Calculated properties

MgSnCdZnO4 [Pmmm] by LDA (remark: doubtful: it includes the strain energy of another functional's geometry) → mixing energy relative to Mg2CdZnO4 and Sn2CdZnO4 in the P4/mmm structure 65.87 meV per atom
lead sulfide [P6_3mc] by r2SCAN → volume per atom 27.8 A^3/atom [experiment: PbS (Fm-3m): volume = 25.86 Å³/atom (120 K, diffraction)]
W2Mo2Se7Te [Cm], neutral Mo on the Se site (site 1 of 7), cell size N_atoms = 24 by LDA → net μ_spin per cell 2 μB, highest spin magnetic moment among all atomic sites 1.593 μB
InGaAl2O6 [P-3m1], (10-10) surface, 11.0 Å film by PBE+D3(BJ) → IP 6.01 eV
ordered Sn0.5Si0.5O2(100) slab [I-4], 5.3-Å-thick slab by PBEsol → surface energy 0.57 J/m2
Sc3In2AlN6(100) slab [C2/m], 9.5-Å-thick slab by PBEsol → CBM depth below vacuum 3.63 eV
MoNiSi [F-43m] by PBE → a-axis length 5.604 angstrom, density ρ 6.896 g cm⁻³, avg. NN distance rNN 2.427 angstrom, separation of the closest pair of atoms 2.427 angstrom
YAgSi(10-10) slab [P-62m], 12.0-Å-thick slab by PBE (remark: doubtful) → DOS near EF (about ±0.2 eV) 0.244 states/eV per atom
ordered Sn0.75Si0.25O2 [Cmmm] by HSEsol → computed largest spacing between adjacent energy levels near the Fermi level 2.983 eV, computed energy gap between occupied and unoccupied states 2.983 eV
Fe2Co3Ni3 [P-4m2] by EAM (force field) → GH 60.31 GPa, aggregate Young's modulus Y (VRH) 160.7 GPa, second-order elastic constant C11 193.3 GPa, second-order elastic constant C12 143.5 GPa, second-order elastic constant C13 143.2 GPa, second-order elastic constant C33 192.8 GPa
SrFe2P4O14 [P-1], Ge incorporated on the Fe sublattice (site 2 of 2), 1 in every 4 substituted by BLYP (remark: not the ground state) → net μ_spin per cell 14 μB, highest spin magnetic moment among all atomic sites 3.989 μB
Mg2CdPbF8 [I4/mmm] by r2SCAN → average electron effective mass 1.89 mₑ
strontium sulfide, (110) film, thickness ~8 Å, Ba replacing the outermost Sr atoms by PBEsol → CBM depth below vacuum 1.50 eV
HfZr2S6(11-20) slab [P-3m1], 4.7-Å-thick slab by HSE06 → CBM depth below vacuum 4.49 eV
NaMoO2(11-20) slab [R-3m], 7.1-Å-thick slab by PBE → work function Φ 2.32 eV
GeSn3Si2N8 [Pm] by PET-OMAD-S (machine-learned potential) → GH 48.32 GPa, aggregate Young's modulus Y (VRH) 130.6 GPa, maximum zone-centre phonon frequency ω_max of the modelled cell 941.6 cm^-1, Voigt-Reuss-Hill Poisson ratio ν_VRH 0.351, Vickers hardness predicted by an empirical model 7.297 GPa, vL (polycrystal) 6.389 km s⁻¹
cubic aluminum phosphide by r2SCAN+D3(BJ) → computed band gap 1.90 eV [experiment: band gap = 2.45 eV (zincblende, 298 K, indirect)]
Sc2InAl2N5 [Cm] by PBE → volume per atom 10.7 A^3/atom
ScZrGa2(110) slab [Pmmm], 7.2-Å-thick slab by PBEsol → DOS near EF (about ±0.2 eV) 0.798 states/eV per atom
AuAl(001) slab [Pnma], 9.4-Å-thick slab by MACE-MPA-0 (machine-learned potential) → surface energy 1.00 J/m2
Ta2Nb2C3 [R3m], Mo substituting for Nb (3-fold site), 1 in 8 by PBEsol → DOS near EF (about ±0.4 eV) 0.397 states/eV per atom
ordered In0.5Ga0.5N [C2/m] by PBE → volume per atom 11.4 A^3/atom
ordered Si0.5Sn0.5 [P3m1], As incorporated on the Sn sublattice (next to 3 Si and 1 Sn), 1 in every 12 substituted by MACE-MPA-0 (machine-learned potential) → substitutional energy -0.08 eV
epsilon-FeSi-type nickel monosilicide(001) slab, 8.9-Å-thick slab by PBE (remark: doubtful: it includes the strain energy of another functional's geometry) → surface energy 0.79 J/m2